Calculated properties

At the spline MEAM (force field) level, R8 elemental silicon (remark: doubtful: this method may have relaxed the cell to another structure than the given one) shows an aggregate shear-wave velocity V$_{S}$ of 6.282 km s⁻¹ and a θ$_{D}$ from the mean sound velocity of 810.2 K. Measurements on Si (Fd-3m) find a transverse speed of sound of 5.84 km/s. Measurements on Si (phase not stated) find a Debye temperature of 645 K (listed as high-temperature value). At the PBE level, indium orthoarsenate (Cmcm, no. 63) shows an aggregate shear-wave velocity V$_{S}$ of 2.644 km s⁻¹ and a θ$_{D}$ from the mean sound velocity of 366.2 K. According to PBEsol, HfZrGe$_{2}$O$_{8}$ (Cm, no. 8) has an aggregate shear-wave velocity V$_{S}$ of 3.145 km s⁻¹ and a θ$_{D}$ from the mean sound velocity of 451.9 K. At the PBEsol level, cubic tungstia shows an aggregate shear-wave velocity V$_{S}$ of 4.330 km s⁻¹ and a θ$_{D}$ from the mean sound velocity of 598.3 K. Experimentally, WO3 (phase not stated) has a Debye temperature of 380 K (1 to 55 K, calorimetric, heat capacity). At the PBEsol level, Sr$_{3}$VO$_{4}$ (Pm$\bar{3}$m, no. 221) shows an aggregate shear-wave velocity V$_{S}$ of 3.557 km s⁻¹ and a θ$_{D}$ from the mean sound velocity of 476.0 K. At the PBEsol level, Sc3AlN4 (Pm) shows an aggregate shear-wave velocity V$_{S}$ of 4.297 km s⁻¹ and a θ$_{D}$ from the mean sound velocity of 619.6 K. At the PBE level, SnSiC2 (P3m1) shows an aggregate shear-wave velocity V$_{S}$ of 4.740 km s⁻¹ and a θ$_{D}$ from the mean sound velocity of 653.7 K. At the PBEsol level, anatase-type ZrO2 (I41/amd) shows an aggregate shear-wave velocity V$_{S}$ of 2.800 km s⁻¹ and a θ$_{D}$ from the mean sound velocity of 389.7 K. As measured, ZrO2 (phase not stated) has a transverse speed of sound of 3660 m/s (ceramic, sample density 5.70 g/cm3). According to LDA, ZrHf$_{3}$O$_{8}$ (P2/m, no. 10) has an aggregate shear-wave velocity V$_{S}$ of 3.512 km s⁻¹ and a θ$_{D}$ from the mean sound velocity of 507.9 K. At the SevenNet-l3i5 (machine-learned potential) level, MgHg2ZnSe4 (C2) shows an aggregate shear-wave velocity V$_{S}$ of 1.600 km s⁻¹ and a θ$_{D}$ from the mean sound velocity of 176.2 K. At the PBEsol level, Al$_{5}$P$_{4}$As (I$\bar{4}$, no. 82) shows an aggregate shear-wave velocity V$_{S}$ of 4.093 km s⁻¹ and a θ$_{D}$ from the mean sound velocity of 492.6 K. At the r²SCAN level, AlNi (P4/mmm) (on the lattice of AlCu) shows an aggregate shear-wave velocity V$_{S}$ of 3.174 km s⁻¹ and a θ$_{D}$ from the mean sound velocity of 448.1 K. According to PBE, AgLiTa$_{2}$O$_{6}$ (Cmmm, no. 65) has an aggregate shear-wave velocity V$_{S}$ of 3.454 km s⁻¹ and a θ$_{D}$ from the mean sound velocity of 497.1 K. According to PBEsol, In$_{2}$AlSb$_{3}$ (C222$_{1}$, no. 20) has an aggregate shear-wave velocity V$_{S}$ of 2.104 km s⁻¹ and a θ$_{D}$ from the mean sound velocity of 218.6 K. According to rev-vdW-DF2, aluminium nitride (P6$_{3}$/mmc, no. 194) (started as NiAs type) has an aggregate shear-wave velocity V$_{S}$ of 6.758 km s⁻¹ and a θ$_{D}$ from the mean sound velocity of 1085 K. In experiments on AlN (P63mc), the transverse speed of sound is 6280 m/s (ceramic) and the Debye temperature is 967 K (from elastic constants, from the measured elastic constants of Gerlich). At the r²SCAN level, InGa$_{2}$N$_{3}$ (Imm2, no. 44) shows an aggregate shear-wave velocity V$_{S}$ of 3.692 km s⁻¹ and a θ$_{D}$ from the mean sound velocity of 525.9 K. According to SevenNet-0 (machine-learned potential), LaScHf2O7 (C2/c) (C2 order with 33% unlike pairs) has an aggregate shear-wave velocity V$_{S}$ of 2.077 km s⁻¹ and a θ$_{D}$ from the mean sound velocity of 274.1 K. At the PBEsol level, InGa3Al2P6 (P3m1) shows an aggregate shear-wave velocity V$_{S}$ of 3.481 km s⁻¹ and a θ$_{D}$ from the mean sound velocity of 417.5 K. According to LDA, Sn5GeSi4 (Imm2) has an aggregate shear-wave velocity V$_{S}$ of 2.827 km s⁻¹ and a θ$_{D}$ from the mean sound velocity of 313.0 K. At the PBE level, Ca$_{2}$YInTe$_{5}$ (P2$_{1}$, no. 4) shows an aggregate shear-wave velocity V$_{S}$ of 1.592 km s⁻¹ and a θ$_{D}$ from the mean sound velocity of 165.6 K. According to PBEsol, Al$_{3}$AsP$_{2}$ (P3m1, no. 156) has an aggregate shear-wave velocity V$_{S}$ of 3.923 km s⁻¹ and a θ$_{D}$ from the mean sound velocity of 469.4 K. At the PBE level, SnSi$_{5}$C$_{6}$ (P3m1, no. 156) shows an aggregate shear-wave velocity V$_{S}$ of 6.223 km s⁻¹ and a θ$_{D}$ from the mean sound velocity of 906.5 K. According to PBEsol+U, FeAsI (Pmn21) has an aggregate shear-wave velocity V$_{S}$ of 2.943 km s⁻¹ and a θ$_{D}$ from the mean sound velocity of 362.4 K. According to PBEsol, Sc$_{5}$AlN$_{6}$ (R32, no. 155) has an aggregate shear-wave velocity V$_{S}$ of 4.440 km s⁻¹ and a θ$_{D}$ from the mean sound velocity of 635.1 K. At the LDA level, Hg$_{2}$SSe (R$\bar{3}$m, no. 166) shows an aggregate shear-wave velocity V$_{S}$ of 1.719 km s⁻¹ and a θ$_{D}$ from the mean sound velocity of 208.7 K. At the SevenNet-l3i5 (machine-learned potential) level, HfZr$_{2}$N$_{3}$ (C2/m, no. 12) (C2/m order) shows an aggregate shear-wave velocity V$_{S}$ of 3.663 km s⁻¹ and a θ$_{D}$ from the mean sound velocity of 529.9 K. According to PBE, NbTiSi$_{2}$ (Pmmm, no. 47) has an aggregate shear-wave velocity V$_{S}$ of 3.449 km s⁻¹ and a θ$_{D}$ from the mean sound velocity of 462.7 K. At the PBE level, NbMo$_{2}$ (Fmmm, no. 69) shows an aggregate shear-wave velocity V$_{S}$ of 3.183 km s⁻¹ and a θ$_{D}$ from the mean sound velocity of 417.0 K. At the LDA level, Ga2Al3As5 (R3m) shows an aggregate shear-wave velocity V$_{S}$ of 3.103 km s⁻¹ and a θ$_{D}$ from the mean sound velocity of 364.7 K. At the MACE-MPA-0 (machine-learned potential) level, TaWCrC (P3m1, no. 156) shows an aggregate shear-wave velocity V$_{S}$ of 2.284 km s⁻¹ and a θ$_{D}$ from the mean sound velocity of 322.8 K. At the PBE level, NbW2Mo (Pm) shows an aggregate shear-wave velocity V$_{S}$ of 2.863 km s⁻¹ and a θ$_{D}$ from the mean sound velocity of 374.6 K. According to PET-OMAD-S (machine-learned potential), NaAgCl$_{2}$ (P$\bar{3}$m1, no. 164) has an aggregate shear-wave velocity V$_{S}$ of 1.729 km s⁻¹ and a θ$_{D}$ from the mean sound velocity of 209.4 K.